BaTiNb2O8 in P-3m1, uniaxial strain ε = +1.5% along [11-20] | rev-vdW-DF2 | average volume per atom: 17.4 Å³ per atom
CsAg2Cl2I in P21/m | vdW-DF-cx | average volume per atom: 30.8 Å³ per atom
LiYTe2 in R3m | rVV10 | average volume per atom: 36.9 Å³ per atom
YPdAs in P-6m2 | LDA | average volume per atom: 19.1 Å³ per atom
ZrMoC2 in R3m | r2SCAN | average volume per atom: 11.7 Å³ per atom
Mg2Pb2SnS5 in R3m | SOGGA | average volume per atom: 21.8 Å³ per atom
AgAl3 in Pmmm | r2SCAN | average volume per atom: 16.3 Å³ per atom
Ag6As2O6SeS in R3 | PBEsol | average volume per atom: 17.2 Å³ per atom
Al5As3Se3 in Pmm2 | r2SCAN+D3(BJ) | average volume per atom: 23.7 Å³ per atom
Ca4NPTe in Cmcm | PET-OMat-S (machine-learned potential) | average volume per atom: 24.5 Å³ per atom
Sc2TiN2 in R-3m | LDA | average volume per atom: 12.5 Å³ per atom
In2PAs in C2/m | PET-OMAD-S (machine-learned potential) | average volume per atom: 27.0 Å³ per atom
GeSi3 in I-42d | PBEsol | average volume per atom: 20.6 Å³ per atom
YB2C2 in P4/mbm | r2SCAN | average volume per atom: 10.2 Å³ per atom
Cs4TlBr5 in I4, +0.5% biaxial strain in the (001) plane | LDA | average volume per atom: 40.4 Å³ per atom
Ba4Au in Pm-3m | SevenNet-0 (machine-learned potential) | average volume per atom: 55.9 Å³ per atom
GaAl6BN8 in F-43m, P = 3 GPa | PBEsol | average volume per atom: 9.9 Å³ per atom
Al4SnAs2Se in I-42m | r2SCAN0 | average volume per atom: 24.4 Å³ per atom
CoMoN2 in P63/mmc | LDA | average volume per atom: 9.1 Å³ per atom
YIn in Cmcm | optB88-vdW | average volume per atom: 27.7 Å³ per atom; vs measured: YIn (Pm-3m): volume 27.65 Å³/atom (diffraction)
Sr2Au in Pnnm | r2SCAN | average volume per atom: 41.5 Å³ per atom
InGa2 in R-3m | LDA | average volume per atom: 21.9 Å³ per atom
Ca6Pb2NF in Fm-3m | HSE06 | average volume per atom: 24.0 Å³ per atom
Ga8P4As3Sb in P3m1 | HSE06 | average volume per atom: 22.3 Å³ per atom
MnGa2O4 in P-3m1 | r2SCAN+rVV10 (remark: not the ground state) | average volume per atom: 11.3 Å³ per atom
AgNCO in Cmcm | MACE-MPA-0+D3(BJ) (machine-learned potential) | average volume per atom: 15.5 Å³ per atom
Au2Cu in I4/mmm | EAM (force field) | average volume per atom: 15.3 Å³ per atom
Al2S3 in Imm2 | LDA | average volume per atom: 20.5 Å³ per atom
Hf4Se3S5 in P3m1 | rVV10 | average volume per atom: 23.9 Å³ per atom
RbK3Zn2Se4 in Cm | r2SCAN | average volume per atom: 30.2 Å³ per atom
Pt2Pd2Te6SeS in Cm | rev-vdW-DF2 | average volume per atom: 24.2 Å³ per atom
KAlO2 in P63/mmc | SevenNet-l3i5 (machine-learned potential) | average volume per atom: 11.5 Å³ per atom; vs measured: KAlO2 (Pbca): volume 14.35 Å³/atom (diffraction)